Simulation summary

## orthorhombic SrHfO3 (Pnma), V_Hf×, 40-atom cell
r²SCAN+D3(BJ) results
computed largest E_g near the Fermi energy: 3.857 eV
computed HOMO-LUMO gap: 0.000 eV
measured: SrHfO3 (Pnma): band gap = 6.1 eV (film, spectroscopic ellipsometry)

## SnBi (I-4m2), (100) face, 9.3 Å film
LDA results
DOS near E_F (about ±0.2 eV): 0.447 states/eV per atom

## HfZr2TiO8 (I-4)
PBEsol results
average volume per atom: 10.8 A^3/atom

## MgCd2Zn3O6 (C2)
MACE-MPA-0 (machine-learned potential) results
speed of sound (shear waves, polycrystal): 2.388 km/s
Debye temperature from elastic constants: 334.4 K

## fcc Ir, (110) face, 5.5 Å film
PBE results
DOS near E_F (about ±0.2 eV): 1.846 states/eV per atom

## SnPbSe2 (P4/mmm)
LDA results
bulk modulus B_0: 61 GPa

## α-Al2O3 (R-3c), P substituting for O, 1 in 24
PBEsol results
net μ_spin per cell: 1 μ_B
maximum spin magnetic moment on a single atom: 0.594 μ_B

## SnGe4STe4 (Cm)
HSE06@PBE results
computed largest E_g near the Fermi energy: 0.880 eV
computed HOMO-LUMO gap: 0.880 eV

## Th2SiGe (Pmc21), (010) surface, 5.9 Å film
PBEsol results
surface energy: 1.53 J/m^2

## ReRu (P-3m1)
PET-OMat-S (machine-learned potential) results
formation energy per atom: -0.03 eV/atom

## TaNbW2S7O (Cm)
PBE results
average volume per atom: 18.6 A^3/atom

## ordered InAs0.75P0.25 (P-43m)
HSE06 results
computed largest E_g near the Fermi energy: 0.515 eV
computed HOMO-LUMO gap: 0.515 eV

## Cd3SSeTe (P3m1), Br_S (site 2 of 2), 1 in 6
r²SCAN results
energy of substitution: 0.71 eV

## ordered Cd0.6Zn0.4Te (Imm2)
r²SCAN results
computed E_gap: 1.29 eV
measured: Cd0.6Zn0.4Te (alloy, F-43m): band gap = 1.84 eV (film, 4.5 K, exciton photoluminescence plus binding energy)

## ordered W0.6Mo0.4 (Fmmm), (010) face, 6.7 Å film
vdW-DF2 results
workfunction: 4.59 eV

## CoNiB2 (Pmn21)
LDA results
DOS near E_F (about ±0.2 eV): 0.451 states/eV per atom

## Al8C3Si2Ge (Cm)
PBEsol results
remark: doubtful: it includes the strain energy of another functional's geometry
formation energy referenced to the Cm phases of Al8C3Si3 and Al8C3Ge3: -4.141 meV atom⁻¹

## rhombohedral Sb (R-3m), (0001) face, 7.4 Å film
PBE results
remark: doubtful
DOS near E_F (about ±0.2 eV): 0.092 states/eV per atom

## MnFe2 (P-3m1)
PBEsol results
DOS near E_F (about ±0.2 eV): 1.285 states/eV per atom
⟨v_F⟩: 2.660 10⁵ m/s
spin polarisation of the electronic states near the Fermi level: 53.37 %
maximum spin magnetic moment on a single atom: 2.065 μ_B

## Hf3SeS5, 2D slab
HSE06 results
conduction band minimum below the vacuum level: 4.87 eV

## MgO (Fm-3m), neutral O vacancy, 32-atom cell
PBE results
average outward movement of the atoms coordinating the defect site: 0.013 Å
maximum atomic displacement in the host lattice: 0.013 Å

## CrSi2 (I4/mmm), (110) face, 8.6 Å film
r²SCAN results
remark: doubtful
workfunction: 4.25 eV
measured: CrSi2 (P6222): work function = 3.7 eV

## BN, 2D slab
PBE results
a-axis length: 2.511 Å
average nearest-neighbor distance: 1.450 Å
vertical distance between the top and bottom atoms: 0.000 Å
mean interatomic distance between boron and its 3 nearest neighbouring atoms: 1.450 Å

## AlN (Fm-3m), neutral N vacancy, 32-atom cell
PBEsol results
net μ_spin per cell: 0.999 μ_B
maximum spin magnetic moment on a single atom: 0.096 μ_B

## GeSiN2O (Cc), (010) face, 8.5 Å film
PBE0@PBE results
computed E_gap: 4.53 eV

## Mg6SeTe5 (Cm)
MACE-MPA-0+D3(BJ) (machine-learned potential) results
average volume per atom: 31.8 A^3/atom

## zincblende AlP, (110) face, 11.6 Å film
PBEsol results
surface energy: 0.99 J/m^2

## ZrTiN2 (P-6m2), (11-20) surface, 6.2 Å film
PBE results
surface energy: 2.33 J/m^2

## Nb3MoO6 (R3)
PBE+D2 results
DOS near E_F (about ±0.4 eV): 0.587 states/eV per atom

## Ti, slab cut parallel to the (0001) plane, about 12 Å thick
PBE results
workfunction: 3.32 eV

## HfZrS3Te (Cm), 2D slab, 2 layers
LDA results
DOS near E_F (about ±0.2 eV): 0.121 states/eV per atom

## VPt3 (Pm-3m), W_V, 1 in 8
PBE results
energy of substitution: 1.16 eV